Calculated properties

## orthorhombic Ag2PdO2 [Immm, #71]
r²SCAN results
lattice constant a: 3.014 Å
lattice parameter c: 9.951 Å
measured: a = 3.008, b = 4.555, c = 9.898 Å (diffraction, on the paper's own axes)

## diopside (calcium magnesium metasilicate) [C2/c, #15], r2SCAN-D4 optimized structure
r²SCAN results
ε∞: 2.86

## chalcopyrite copper gallium sulfide
HSEsol results
bulk elastic modulus: 89 GPa
measured: bulk modulus = 96 GPa

## orthorhombic Ba2GdInTe5 [Cmc2_1, #36]
rev-vdW-DF2 results
Gd spin moment: 6.90 μB